DFT results

## Ti2PtCuIn2 (P-6m2)
hybrid DFT (HSE06) results
remark: without LO-TO splitting
top optical phonon: 224 cm⁻¹

## hexagonal GeSb4Te7 (P-3m1), +1.5% uniaxial strain along [11-20], other dimensions held
r²SCAN+rVV10 results
remark: without LO-TO splitting
top optical phonon: 172 cm⁻¹

## Cs2Ag2TiSe4 (No. 21)
MACE-MPA-0 (machine-learned potential) results
remark: without LO-TO splitting
top optical phonon: 290 cm⁻¹

## hexagonal-diamond Ge, under uniaxial strain of +1% in the [1-100] direction
optB88-vdW results
remark: without LO-TO splitting
top optical phonon: 271 cm⁻¹
experiment: unstrained Ge (4-layer polytype, P63/mmc): highest zone-centre phonon 299 cm⁻¹ (powder, Raman)

## CaNi4O8 (No. 166)
PET-OMat-S (machine-learned potential) results
remark: without LO-TO splitting
top optical phonon: 618 cm⁻¹

## Sb2Se2Te (No. 166), under uniaxial strain of -2% in the [11-20] direction
PET-OMat-S+D3(BJ) (machine-learned potential) results
remark: without LO-TO splitting
top optical phonon: 182 cm⁻¹

## CaAgSeBr (No. 166), using the CaAgSeI cell parameters
HSE06+D3 results
remark: without LO-TO splitting
top optical phonon: 234 cm⁻¹

## tellurantimony (Sb2Te3), applied [1-100]–[11-20] shear of +1.2%
r²SCAN+D3(BJ) results
remark: without LO-TO splitting
top optical phonon: 174 cm⁻¹
experiment: unstrained Sb2Te3 (rhombohedral, R-3m): highest zone-centre phonon 165 cm⁻¹ (Raman spectroscopy)